First-principles data

Calculations on Mn3Si (trimanganese silicide) (Pm-3n, No. 223) (non-spin-polarized) with DFT-PBE yield a shear modulus of 102 GPa and a Young's modulus of 270 GPa.
Calculations on KBe2CN3 (Cmcm) with r²SCAN+rVV10 yield an energy of formation of -0.8 eV/atom.
With DFT-r2SCAN, we obtain for CaTc2 (P6_3/mmc, No. 194) a bulk modulus of 149 GPa.
Calculations on BeEuSi (I4_1md, No. 109) with DFT-r2SCAN yield an energy of formation of -0.4 eV/atom.
With DFT-r2SCAN, we obtain for AgBF5 (I-4, No. 82) a volume of 12 Å³/atom. As measured, AgBF5 (P4/n) has a volume of 12.86 Å³/atom (diffraction).
With DFT-r2SCAN, we obtain for As4Fe (C2/m, No. 12) a density of 6.52 g/cm³, an energy above competing phases of 12 meV/atom and a cohesive energy of 3.30 eV/atom.
Calculations on CoFe3 (P4/mmm, No. 123) with DFT-PBE yield a volume of 12 Å³/atom.
With DFT-r2SCAN, we obtain for TiRe2Co3P3 (Amm2) a calculated band gap of 0.0 eV.
Calculations on PrMgPb7 (F-43m) with r²SCAN+rVV10 yield a density of 9.83 g/cm³, an energy above competing phases of 197 meV/atom and a states at Fermi level of 0.54 per eV per atom.
With DFT-r2SCAN, we obtain for CsFeO2 (P2_12_12_1, No. 19) a volume of 19 Å³/atom.
Calculations on CaN3NbSr2 (Cmcm, No. 63) with DFT-r2SCAN yield an energy of formation of -1.1 eV/atom.
With DFT-r2SCAN, we obtain for AgAu3 (Pmmn, No. 59) a bulk modulus of 138 GPa.
Calculations on Cs2AuIn (Cmcm) with DFT-r2SCAN (remark: the magnetic order is undecided) yield a net moment of 0.1 μB/atom.
Calculations on CrCl2 (Pnnm) with r²SCAN+U+rVV10 yield an energy of formation of -1.3 eV/atom. Experimentally, it has a formation enthalpy of -395.4 kJ/mol (orthorhombic, 298 K).
Calculations on NbO3Sr (Pnma, No. 62) with DFT-PBE yield a density of 5.70 g/cm³, an energy above competing phases of 6 meV/atom, a cohesive energy of 6.42 eV/atom and a states at Fermi level of 0.27 per eV per atom.
With DFT-r2SCAN, we obtain for MnBe3 (P63/mmc) an energy of formation of -0.1 eV/atom.
With r²SCAN+rVV10, we obtain for CrCs2NaP2 (Ibam, No. 72) a volume of 28 Å³/atom.
Calculations on Ir3Mg (P6_3/mmc, No. 194) with DFT-PBE yield a net moment of 0.0 μB/atom.
With the Bethe-Salpeter equation (on r²SCAN's bands, from HSE06's gap), we obtain for Na3VO4 (Pmn21) (gap: HSE06) a photon energy of the first bright exciton (counted from HSE06's gap) of 2.78 eV.
With DFT-HSE06, we obtain for beta-AsLiSe2 a calculated least direct gap of 1.39 eV, a density of 4.40 g/cm³ and an energy above competing phases of -5 meV/atom. Experiment gives it a band gap of 1.06 eV (powder).
Calculations on Ba2MoO6Y (Immm, No. 71) with r²SCAN+U yield a volume of 15 Å³/atom.
With r²SCAN, of the electrons alone, at long wavelengths, we obtain for t-zirconia a refractive index of 2.253 and a birefringence of 0.132. In the lab, ZrO2 (baddeleyite, P21/c) shows a size of the birefringence of 0.07 (greatest minus least index). In the lab, ZrO2 (tetragonal, P42/nmc) shows a refractive index of 2.05 (film, visible region, approximate).
Calculations on Cs2MnI6 (Fm-3m) with r²SCAN+U+rVV10 yield a density of 4.96 g/cm³, an energy above competing phases of 72 meV/atom and a states at Fermi level of 0.55 per eV per atom.
Calculations on GeNi2SiTi2 (P2_1/m, No. 11) with DFT-r2SCAN yield a volume of 13 Å³/atom.